DFT results

tetragonal Ge in I4/mmm
functional: DFT-r2SCAN
average volume per atom: 24.2 Å³/atom
lab value: Ge (Fd-3m): volume 22.64 Å³/atom (298 K, diffraction)

trigonal InAl2PAs2 in P3m1, -1% uniaxial strain along [0001]
functional: GFN1-xTB (tight binding)
average volume per atom: 23.0 Å³/atom

SnGe3C2 in Cm, at 2 GPa
functional: HSE12s
average volume per atom: 15.9 Å³/atom

tetragonal Pd2PtSn in P4/mmm
functional: rVV10
average volume per atom: 17.0 Å³/atom

tetragonal Pb4CdS5 in I4/m
functional: BLYP
average volume per atom: 27.8 Å³/atom

trigonal In2Al4P3As3 in P3m1
functional: GFN1-xTB (tight binding)
average volume per atom: 23.1 Å³/atom

In3AlAs4 in R3m
functional: DFT-HSE06
average volume per atom: 27.0 Å³/atom

tetragonal BaSe3 in P4/mbm
functional: optB86b-vdW
average volume per atom: 26.7 Å³/atom
lab value: BaSe3 (P-421m): volume 28.15 Å³/atom (diffraction)

tetragonal VTl2F4 in I4/mmm, +1.6% biaxial strain in the (001) plane
functional: HISS
average volume per atom: 17.8 Å³/atom

tetragonal PbSiGe6 in I-4, +3% biaxial strain in the (001) plane
functional: GFN1-xTB (tight binding)
average volume per atom: 26.4 Å³/atom

tetragonal Y2HfN3 in I4/mmm
functional: revTPSS
average volume per atom: 13.4 Å³/atom

orthorhombic Ca2MgAsSb in Cmc2_1, at 4 GPa
functional: DFT-r2SCAN
average volume per atom: 25.8 Å³/atom